First-principles data

La3MgN (Pm-3m) was studied in phonons alone in r2SCAN, at 300 K, where its r2SCAN electron mean free path at 300 K equals 3.5 nm.

cubic NiScP (F-43m, No. 216) was studied in r²SCAN, where its mass density equals 4.96 g/cm3, its E_compound − E_competing phases equals 137 meV per atom and its cohesive energy (E_coh) equals 5.17 eV per atom.

Within r²SCAN, tetragonal Li3AsSe4 (I-42m, No. 121) is found to have a mass density of 3.58 g/cm3, an E_compound − E_competing phases of 21 meV per atom and a cohesive energy (E_coh) of 3.05 eV per atom.

Within r²SCAN, rhombohedral Nb4Pb3O13 (R3m, No. 160) is found to have a mass density of 6.66 g/cm3 and a cohesive energy (E_coh) of 6.03 eV per atom.

Within HSE, cubic ZnCuSb (F-43m, No. 216) is found to have a theoretical bandgap energy of 0.00 eV.

glaserite-type Mo2NaK3O8 (P-3m1, No. 164) was studied in HSE, where its formation energy per atom equals -2.10 eV per atom.

tetragonal NaKSe (P4/nmm, No. 129) was studied in r2SCAN, of the electrons alone, at long wavelengths, where its linear birefringence equals 0.002 and its index of refraction (n) equals 1.881.

Within DD-RSH-CAM with spin-orbit coupling, monoclinic InHg2Se3I (P21, No. 4) is found to have a theoretical bandgap energy of 1.48 eV.

Within r2SCAN+rVV10, BaSrTaSbO6 (R3) is found to have a net spin moment of 0.00 μ_B/atom.

Within r2SCAN, static, by perturbation theory, Bi2Ti3Sb2O12 (R3) is found to have a powder-averaged static SHG coefficient of 11.11 pm/V and a maximum co-polarised NLO coefficient d in the static limit of 15.78 pm/V.

Within r2SCAN with independent particles and HSE06's gap, at 589 nm, triclinic CaCdSe4C4N4 (P-1, No. 2) (gap: HSE06, wavelength: 589, thickness: 500) is found to have a n at 589 nm (for ħω < direct Eg) of 2.00 and a Δn at 589 nm (for hν < direct Eg) of 0.600.

orthorhombic arsenic anhydride was studied in r²SCAN, where its volume equals 12.2 A^3/atom. Experimentally, As2O5 (P212121) has a volume of 12.07 Å³/atom (diffraction).

orthorhombic strontium tetrafluoroberyllate (SrBeF4) (Pna21, No. 33) was studied in r2SCAN, of the electrons alone, at long wavelengths, where its index of refraction (n) equals 1.454 and its linear birefringence equals 0.010.

orthorhombic AlLiNa2F6 (Pna21, No. 33) was studied in r2SCAN+rVV10, where its net spin moment equals 0.00 μ_B/atom.

Within r²SCAN, HfTiSi4 (Amm2) is found to have a volume of 15.2 A^3/atom.

Sc2BNH (R-3m) was studied in GGA-PBE, where its volume equals 10.2 A^3/atom.

Within r2SCAN+rVV10, CdZrF6 (R-3) (remark: without LO-TO splitting) is found to have a highest Γ-point phonon frequency of 613 cm^-1.

wurtzite ZnSe (P63mc) was studied in G₀W₀@r2SCAN, where its minimum direct gap from r²SCAN-based G₀W₀ equals 2.77 eV and its energy of the minimum direct gap above Eg in r²SCAN-based G₀W₀ equals 0.00 eV. When it is measured, the band gap is 2.8 eV (wurtzite, 0 K, direct).

trigonal Pt2PaAcP2 (P-3m1, No. 164) was studied in r²SCAN, where its net spin moment equals 0.00 μ_B/atom.

cubic SnCu4Sc (F-43m, No. 216) was studied in r²SCAN, where its volume equals 14.5 A^3/atom.

ThSbN (P4/nmm) was studied in r2SCAN+rVV10, where its formation energy per atom equals -1.50 eV per atom.

Within HSE, tetragonal AlAgI4 (I41/a, No. 88) is found to have a theoretical smallest valence-to-conduction band separation at the same k-point of 3.79 eV.

orthorhombic tungstyl chloride (WO2Cl2) (Pmc21, No. 26) was studied in HSE, where its theoretical smallest valence-to-conduction band separation at the same k-point equals 3.32 eV. As measured, WO2Cl2 (Cc) has a band gap of 2.8 eV (UV-vis diffuse reflectance).

Ga3Al2SbAs4 (Cm) was studied in r2SCAN+rVV10, where its volume equals 23.7 A^3/atom.

Within r2SCAN+rVV10, monoclinic boron monosulfide (BS) (C2/m, No. 12) is found to have a DOS effective mass of electrons mde of 1.95 mₑ, a m*e along the lightest axis of 0.38 mₑ, an electron effective mass in the heaviest direction of 3.94 mₑ, an interband spacing to the next-higher band at the electron band edge of 0.49 eV, a hole DOS mass of 2.52 mₑ and a hole effective mass in the lightest direction of 0.92 mₑ. In experiments on BS (R-3m), the hole mass is 0.93 m_e (in the basal plane, 295 K, micro-ARPES).

Within r2SCAN+D4, trigonal Mo2BTeSe4 (P3m1, No. 156) is found to have a hole effective mass in the lightest direction of 0.80 mₑ, a vertical energy spacing from the valence band edge to the next band below of 0.13 eV and a mean valence-band hole mass parallel to the layers of 0.80 mₑ.

Within HSE, tetragonal barium metatitanate (P4mm, No. 99) is found to have a theoretical smallest valence-to-conduction band separation at the same k-point of 3.77 eV. As measured, BaTiO3 (P4mm) has a smallest direct gap of 3.13 eV (tetragonal, single crystal, 298 K, from k^2 extrapolation, optical absorption edge).

Cs3Ir2Br9 (P63/mmc) was studied in r²SCAN, where its volume equals 34.3 A^3/atom.

CsCl-type AgYb was studied in GGA-PBE, where its formation energy per atom equals -0.33 eV per atom.

hexagonal OsRe3 (P63/mmc, No. 194) was studied in r²SCAN, where its resistivity ρ at 300 K equals 15.3 uOhm cm.

monoclinic NbSe2Br2 (C2/m, No. 12) was studied in vdW-DF-cx, where its net spin moment equals 0.00 μ_B/atom.

Within r²SCAN, hexagonal Ta2CP (P63/mmc, No. 194) is found to have a mass density of 12.47 g/cm3, an E_compound − E_competing phases of 23 meV per atom, a cohesive energy (E_coh) of 7.56 eV per atom and a density of states at the Fermi level of 0.29 per eV per atom.